Simulation summary

Compound & Symmetry & System & experiment & Method & Remark & Result \\
\hline
TiTaGe2Si2(110) & No. 22 & slab thickness = 4.2 Å & - & DFT-PBEsol & - & work function 4.5 eV \\
In3La3TlGa2 & No. 143 & Cd-on-Ga substitution (next to 3 In and 6 La), 1 of 6 replaced & - & DFT-PBE & - & substitution energy 0.5 eV \\
ZnSiN2 (zinc silicon nitride) & No. 156 & - & - & DFT-PBE & - & mean electron mass 0.22 electron masses \\
WMoSe4 & P-6m2 & Cr substituting for Mo, 1 in 4 & - & PBE+D3(BJ) & doubtful & lattice constant a 3.267 Å; lattice constant c 12.72 Å; mean distance from the doped site to its 6 nearest neighbours 2.451 Å; change in volume per atom -0.859 % \\
SrZrO2 & R3m & (11-20) surface, 7.3 Å film & - & DFT-r2SCAN & - & ionization potential 2.6 eV \\
In2Al2GaAs5 & No. 5 & - & - & DFT-PBEsol & - & theoretical band gap 0.7 eV \\
In3Ga9TeSe2S9 & No. 157 & - & - & MACE-MPA-0+D3(BJ) (machine-learned potential) & - & energy of formation -0.6 eV per atom \\
PdSe (palladium monoselenide) & No. 194 & (10-10) surface, slab thickness = 9.9 Å & - & DFT-PBEsol & - & work function 5.2 eV \\
PdNiSeTe(11-20) & No. 156 & slab thickness = 4.0 Å & - & DFT-PBE & - & density of states within about 0.2 eV of the Fermi level 1.127 states/eV per atom \\
HfSnSe2Te2 & Pm & sheet, 2 layers & - & rev-vdW-DF2 & - & density of states within about 0.2 eV of the Fermi level 0.221 states/eV per atom \\
InVC2 & No. 160 & - & - & DFT-PBEsol & - & elastic constant C13 90.97 GPa; elastic constant C33 248.1 GPa; elastic constant C44 33.65 GPa; Poisson's ratio (Hill average) 0.357; longitudinal speed of sound in a polycrystal 6.034 km/s; transverse speed of sound in a polycrystal 2.844 km/s \\
MgO & F-43m & (110) surface, 8.2 Å film & MgO (rocksalt, Fm-3m): electron affinity = 0.85 eV (300 K) & DFT-PBE & - & electron affinity 2.7 eV \\
LiCrSSe(11-20) & No. 160 & slab thickness = 7.2 Å & - & DFT-PBE & - & surface energy 0.7 J/m² \\
WVO4(010) & No. 65 & slab thickness = 3.4 Å & - & DFT-PBE & - & net moment 0.4 μB per atom \\
HfSnSO3 & Cm & - & - & DFT-PBE & - & hole mass (harmonic mean over directions) 1.668 m_e \\
CrB-type SrSi & Cmcm & (100) surface, 4.8 Å film & - & PBE+D3(BJ) & - & surface energy 1.0 J/m² \\
HgZnSSe(11-20) & No. 160 & slab thickness = 12.2 Å & - & DFT-PBEsol & - & ionization potential 5.6 eV \\
In2GaAs3 & P3m1 & - & - & DFT-r2SCAN & doubtful: so small a gap may close between the k-points & theoretical band gap 0.1 eV \\
Ga3AlAs3Sb & No. 25 & Si-on-As substitution (site 1 of 3), 1 of 12 replaced & - & DFT (LDA) & doubtful: it includes the strain energy of another functional's geometry & substitution energy 1.4 eV \\
Cu2Sb (dicopper antimonide) & No. 129 & - & - & DFT (LDA) & - & density of states within about 0.4 eV of the Fermi level 0.281 states/eV per atom \\
beta-caesium chloride & - & S-on-Cl substitution, 1 of 16 replaced & undoped CsCl (CsCl type, Pm-3m): band gap = 8.3 eV (mostly low-temperature values) & WC & - & theoretical widest gap near the Fermi level 3.928 eV; theoretical gap between filled and empty levels 0.000 eV \\
Si2CGe & P63mc & (11-20) surface, 3.4 Å film & - & optB88-vdW & - & ionization potential 4.5 eV \\
ScGaBiAlO6 & No. 146 & - & - & DFT-r2SCAN & - & volume 11 Å³ per atom \\
GeCSi6 & No. 146 & - & - & GFN1-xTB (tight binding) & - & density of states within about 0.4 eV of the Fermi level 0.233 states/eV per atom; energy of mixing from GeSi3 and CSi3 in the R-3 structure 83.70 meV/atom \\
In2AsSb & P3m1 & neutral In vacancy (next to 1 As and 3 Sb), 36-atom cell & - & DFT (LDA) & - & theoretical gap between filled and empty levels 0.000 eV \\
Cd3ZnS4 & No. 111 & neutral Cd vacancy (site 2 of 2), biaxial ε∥ = -0.5% on (001), 32 atoms/cell & - & DFT-PBEsol & - & mean outward shift of the defect site's first shell of neighbours -0.143 Å; largest shift of a host atom 0.165 Å \\
CoNiSi2 & P21 & (001) surface, 13.3 Å film & - & DFT-PBEsol & - & mean distance to the nearest neighbour 2.295 Å; distance between the film's outermost nuclei 11.83 Å; shortest distance between two atoms 2.260 Å \\
wurtzite cadmium(II) telluride(10-10) & - & slab thickness = 16.2 Å & - & bond-order (force field) & - & surface energy 0.5 J/m² \\
Sc4GaN5 & R-3m & - & - & HSEsol & - & theoretical band gap 1.2 eV \\
δ-gallium monoselenide & - & - & GaSe (P63mc): band gap = 2.3 eV (film, 3 layers, 77 K, scanning tunnelling spectroscopy) & GLLB-SC & - & theoretical smallest direct gap 1.736 eV \\
rhombohedral diantimony triselenide & - & - & Sb2Se3 (orthorhombic, Pnma): formation enthalpy = -127.6 kJ/mol, or -0.2645 eV/atom (298 K) & PET-MAD-S 1.6 (machine-learned potential) & doubtful: it includes the strain energy of another functional's geometry & energy of formation -0.3 eV per atom \\
CoNiCu2 & No. 25 & - & - & DFT-r2SCAN & - & volume 11 Å³ per atom \\